Simulation summary

| Formula | Space group | Case | measured | Theory | Remark | Result |
|---|---|---|---|---|---|---|
| Ti₂Ta₂AlC₃ MAX phase | - | - | - | r2SCAN | - | D_calc 8.66 g cm⁻³; decomposition energy ΔEd (compound minus competing phases) 37 meV atom⁻¹; crystal binding energy relative to isolated atoms 7.24 eV/atom; total density of states (TDOS) at EF 0.53 per eV per atom |
| CaRh2O4 | Pnma | - | - | r2SCAN | - | ΔHf -1.67 eV/atom |
| monoclinic K₁₁Bi₅O₁₂ | Cm | - | - | HSE06 | - | theoretical minimum direct band gap 1.95 eV |
| triclinic Ba₄Ca₂Si₆O₁₂(CN₂)₃N₂ | P1̄ | - | - | PBE0 | - | theoretical minimum direct band gap 5.77 eV; theoretical energy gap including spin-orbit interaction 5.67 eV; D_calc 3.59 g cm⁻³; decomposition energy ΔEd (compound minus competing phases) 43 meV atom⁻¹ |
| CrVO2(OH)2 | Pmn21 | (111) surface | - | r2SCAN+rVV10 | may be polar | surface energy 1.49 J/m2 |
| Zn3InO4 | I-42m | - | - | r2SCAN | - | D_calc 5.95 g cm⁻³; decomposition energy ΔEd (compound minus competing phases) 128 meV atom⁻¹; crystal binding energy relative to isolated atoms 3.73 eV/atom; total density of states (TDOS) at EF 0.13 per eV per atom |
| orthorhombic Sc₂HfPt₃ | Cmcm | - | - | r2SCAN | - | magnetization M 0.00 Bohr magnetons per atom |
| tetragonal KIn₄(PF₆)₄Br | I4 | - | - | r2SCAN | - | cell volume per atom 16.3 Å³ per atom |
| tetragonal ZnSiAs₂ (112) | P4̄m2 | - | - | r2SCAN+rVV10 | - | surface energy 0.85 J/m2 |
| hexagonal TaWAs₂ | P6̄m2 | - | - | Meep, on r2SCAN | - | contrast of the reticle's dense line/space pattern 94.2 %; reticle-induced offset in best focus between two pitches 4.8 nm |
| ReB2-type MnB2 | P63/mmc | - | MnB2 (P6/mmm): formation enthalpy = -63.4 kJ/mol (at 298 K, by high-temperature solution calorimetry) | revTPSS | - | ΔHf -0.39 eV/atom |
| Rb4Pd | Pmmn | - | - | r2SCAN+rVV10 | - | K0 4 GPa |
| tetragonal LiBO₂ | P4̄m2 | - | LiBO2 (P21/c): formation enthalpy = -1032.2 kJ/mol, or -2.6745 eV/atom (298.15 K) | r2SCAN | - | ΔHf -2.40 eV/atom |
| TiNbCu | P4/nmm | spin-orbit: if heavy | - | r2SCAN | - | Allen-Dynes logarithmic average frequency ωln (r2SCAN, any SOC correction included) 17.3 meV; r2SCAN London penetration depth λL in the clean limit, including any SOC correction 49 nm; ξ_clean (r²SCAN, incl. spin-orbit coupling correction, if any) 78 nm; relative spread of the superconducting gap over the Fermi surface (r2SCAN, with any SOC correction) 60 %; electron–phonon coupling constant times mean square phonon energy (r2SCAN, including any spin–orbit correction) 279 meV² |
| cubic Fe₃Si | Pm3̄n | - | Fe3Si (Fm-3m): saturation moment per atom = 1.2 μB (saturation magnetization) | revTPSS | - | magnetization M 1.62 Bohr magnetons per atom |
| monoclinic Nb₂SiTe₄ | P2₁/c | temperature: 600, bands: hse06, carriers: electrons, doping: 19 | - | r2SCAN's bands fitted to HSE06's (with spin-orbit coupling) | - | HSE06+SOC band gap of the bands used 0.31 eV |